With DFT (PBEsol), we obtain for rhombohedral NaNS3 (R-3c) (remark: doubtful) a lattice parameter c of 13.86 Å.
With r2SCAN meta-GGA, we obtain for tetragonal ordered BeS0.5Se0.5 (I-42d) (uniaxial strain ∥ [100]: +1.6%) a lattice parameter c of 9.988 Å, a crystallographic density Dx of 3.367 g/cm^3, an average nearest-neighbor distance of 2.153 Å, a smallest first-neighbour distance of beryllium of 2.126 Å, a longest Be–neighbour distance in the first coordination sphere of 2.234 Å and an average transverse strain of -0.435 %.
When unstrained LiO (P63/mmc) is measured, the density is 2.31 g/cm³. Calculations on LiO (P42/mnm) (-0.8% uniaxial strain along [100]) with HSE06 hybrid DFT yield a lattice parameter c of 3.401 Å, a crystallographic density Dx of 1.969 g/cm^3, an average nearest-neighbor distance of 1.693 Å, a smallest first-neighbour distance of lithium of 1.906 Å, a longest Li–neighbour distance in the first coordination sphere of 1.920 Å and an average transverse strain of 0.343 %.
Calculations on trigonal SeP2O6F2 (P-3) with HSE06+D3 (remark: doubtful: two programs disagree under rVV10) yield a lattice parameter c of 6.835 Å.
In experiments on unstrained Y6WO12 (Fm-3m), the density is 6000 kg/m³, or 6 g/cm³. In experiments on unstrained Y6WO12 (R-3), a = 9.755, c = 9.313 Å (powder X-ray diffraction). Calculations on rhombohedral Y6WO12 (R-3) ((11-20) in-plane biaxial strain of -3%) with r2SCAN meta-GGA yield a lattice parameter c of 9.045 Å, a crystallographic density Dx of 6.082 g/cm^3, an average nearest-neighbor distance of 2.082 Å, a smallest first-neighbour distance of oxygen of 1.905 Å, a longest O–neighbour distance in the first coordination sphere of 2.274 Å and an εzz (z normal to the (11-20) plane) of 2.862 %.
With HSE06 hybrid DFT, we obtain for rhombohedral Mg6SeTe5 (R3) ((10-10) in-plane biaxial strain of +3%) a lattice parameter c of 22.67 Å, a crystallographic density Dx of 3.566 g/cm^3, an average nearest-neighbor distance of 2.736 Å, a smallest first-neighbour distance of tellurium of 2.792 Å, a longest Te–neighbour distance in the first coordination sphere of 2.860 Å and an εzz (z normal to the (10-10) plane) of -2.599 %.
In the lab, BS (R-3m) shows a = 3.059, c = 20.371 Å (rhombohedral r-BS, hexagonal setting, powder X-ray diffraction). Calculations on rhombohedral boron monosulfide with r²SCAN+D3(BJ) (remark: doubtful: the cell may not be fully relaxed) yield a lattice parameter c of 20.25 Å and a crystallographic density Dx of 2.629 g/cm^3.
Calculations on tetragonal Ti4Zn (I4/mmm) ((100) in-plane biaxial strain of -2.4%) with r2SCAN meta-GGA yield a lattice parameter c of 19.43 Å, a crystallographic density Dx of 5.288 g/cm^3, an average nearest-neighbor distance of 2.774 Å, a smallest first-neighbour distance of zinc of 2.746 Å, a longest Zn–neighbour distance in the first coordination sphere of 2.949 Å and an εzz (z normal to the (100) plane) of 2.276 %.
Measurements on unstrained Se (gray (hexagonal), P3121) find a = 4.36, c = 4.95 Å. Calculations on trigonal Se (P3121) (-1% biaxial strain in the (0001) plane) with r²SCAN+D3(BJ) (remark: doubtful: two programs disagree under rev-vdW-DF2) yield a lattice parameter c of 5.045 Å, an average nearest-neighbor distance of 2.387 Å, a smallest first-neighbour distance of selenium of 2.387 Å and a longest Se–neighbour distance in the first coordination sphere of 2.387 Å.
Calculations on orthorhombic CuSn3O4 (Amm2) with r²SCAN+rVV10 (remark: doubtful: two programs disagree under rVV10) yield a lattice parameter c of 9.521 Å.
Calculations on tetragonal MnCoZn4 (P4/mmm) (uniaxial strain ∥ [100]: -2%) with DFT (PBEsol) yield a lattice parameter c of 10.19 Å, a crystallographic density Dx of 8.294 g/cm^3, an average nearest-neighbor distance of 2.511 Å, a smallest first-neighbour distance of manganese of 2.572 Å, a longest Mn–neighbour distance in the first coordination sphere of 2.734 Å and an average transverse strain of 0.903 %.
With r²SCAN+D3(BJ), we obtain for orthorhombic tellurium(VI) oxide (Pnnm) (remark: doubtful) a lattice parameter c of 8.608 Å.
Calculations on tetragonal Ag2Al (I4/mmm) with r2SCAN meta-GGA (remark: doubtful) yield a lattice parameter c of 9.073 Å.
With r2SCAN meta-GGA, we obtain for rhombohedral Au2CuSn (R3m) ((10-10) in-plane biaxial strain of -0.5%) a lattice parameter c of 14.04 Å, a crystallographic density Dx of 12.67 g/cm^3, an average nearest-neighbor distance of 2.629 Å, a smallest first-neighbour distance of copper of 2.610 Å, a longest Cu–neighbour distance in the first coordination sphere of 2.677 Å and an εzz (z normal to the (10-10) plane) of 0.768 %.
When unstrained Cu2ZnGeS4 (I-4) is measured, a = 5.342, c = 10.51 Å (X-ray diffraction). When unstrained Cu2ZnGeS4 (orthorhombic wurtz-stannite, Pmn21) is measured, the density is 4.35 g/cm³ (calculated from X-ray cell). With HSE06 hybrid DFT, we obtain for kesterite-type CZGS ((100) in-plane biaxial strain of +3%) a lattice parameter c of 10.88 Å, a crystallographic density Dx of 4.212 g/cm^3, an average nearest-neighbor distance of 2.291 Å, a smallest first-neighbour distance of sulfur of 2.254 Å, a longest S–neighbour distance in the first coordination sphere of 2.367 Å and an εzz (z normal to the (100) plane) of -3.484 %.
When GeS2 (Fdd2) is measured, a = 11.66, b = 22.34, c = 6.86 Å (diffraction, on the paper's own axes). With r2SCAN meta-GGA, we obtain for GeS2 (Fdd2) (remark: doubtful: two programs disagree under PBEsol) a lattice parameter c of 7.825 Å.
When AuCu (tetra-auricupride, P4/mmm) is measured, the density is 15.03 g/cm³. Calculations on monoclinic AuCu (C2/m) with DFT (PBEsol) yield a lattice parameter c of 3.575 Å, a crystallographic density Dx of 15.22 g/cm^3, an average nearest-neighbor distance of 2.677 Å and an average distance from Cu to its 12 nearest neighbors of 2.725 Å.
Calculations on tetragonal RuAgO4 (I-4) with DFT (PBEsol) (remark: doubtful) yield a lattice parameter c of 4.879 Å.
Calculations on Cd3SnSe4 (I-42m) (+1% uniaxial strain along [100]) with HSE06 hybrid DFT yield a lattice parameter c of 12.49 Å, a crystallographic density Dx of 5.126 g/cm^3, an average nearest-neighbor distance of 2.699 Å, a smallest first-neighbour distance of tin of 2.895 Å, a longest Sn–neighbour distance in the first coordination sphere of 2.895 Å and an average transverse strain of -0.431 %.
With r2SCAN meta-GGA, we obtain for Sc4PdNi2Cu (R-3m) (-0.5% biaxial strain in the (10-10) plane) a lattice parameter c of 22.12 Å, a crystallographic density Dx of 5.907 g/cm^3, an average nearest-neighbor distance of 2.749 Å, a smallest first-neighbour distance of copper of 2.735 Å, a longest Cu–neighbour distance in the first coordination sphere of 2.776 Å and an εzz (z normal to the (10-10) plane) of 0.464 %.
With HSE06 hybrid DFT, we obtain for tetragonal yttrium oxytelluride (I4/mmm) (uniaxial strain ∥ [100]: +0.8%) a lattice parameter c of 12.42 Å, a crystallographic density Dx of 5.858 g/cm^3, an average nearest-neighbor distance of 2.472 Å, a smallest first-neighbour distance of oxygen of 2.229 Å, a longest O–neighbour distance in the first coordination sphere of 2.240 Å and an average transverse strain of -0.168 %.
Calculations on CaMo2O4 (I41/amd) (+3.6% uniaxial strain along [100]) with HSE06 hybrid DFT yield a lattice parameter c of 7.247 Å, a crystallographic density Dx of 5.703 g/cm^3, an average nearest-neighbor distance of 2.136 Å, a smallest first-neighbour distance of molybdenum of 2.114 Å, a longest Mo–neighbour distance in the first coordination sphere of 2.171 Å and an average transverse strain of -1.091 %.
Calculations on hexagonal CoPd5 (P-62m) ((10-10) in-plane biaxial strain of +1.5%) with DFT (PBEsol) yield a lattice parameter c of 4.494 Å, a crystallographic density Dx of 11.44 g/cm^3, an average nearest-neighbor distance of 2.655 Å, a smallest first-neighbour distance of cobalt of 2.663 Å, a longest Co–neighbour distance in the first coordination sphere of 2.742 Å and an εzz (z normal to the (10-10) plane) of -1.352 %.
Calculations on trigonal BaV2PdO8 (P-3) ((11-20) in-plane biaxial strain of +2%) with r2SCAN meta-GGA yield a lattice parameter c of 7.563 Å, a crystallographic density Dx of 4.492 g/cm^3, an average nearest-neighbor distance of 1.831 Å, a smallest first-neighbour distance of vanadium of 1.659 Å, a longest V–neighbour distance in the first coordination sphere of 1.737 Å and an εzz (z normal to the (11-20) plane) of -1.101 %.